Sr2Mn2OTe2F2 in I4/mmm, [110] axis strained uniaxially by -0.5% | PBEsol | maximum local spin moment: 3.763 μ_B | strain energy per atom: 0.145 meV per atom | σ (uniaxial, tension positive): -0.418 GPa
WVS3Te in P3m1 | HSE06+D3(BJ) | maximum local spin moment: 0.989 μ_B
CuV2O6 in P-1, +0.5% uniaxial strain along [001] | r2SCAN | maximum local spin moment: 0.663 μ_B | strain energy per atom: 0.067 meV per atom | σ (uniaxial, tension positive): 0.343 GPa; vs expt.: unstrained CuV2O6 (triclinic, P-1): ordered moment = 0.7 μB (for Cu, 0 K, powder neutron diffraction with NMR extrapolation)
Co2As2O7 in C2/m, P = 15 GPa | LDA+U | maximum local spin moment: 2.665 μ_B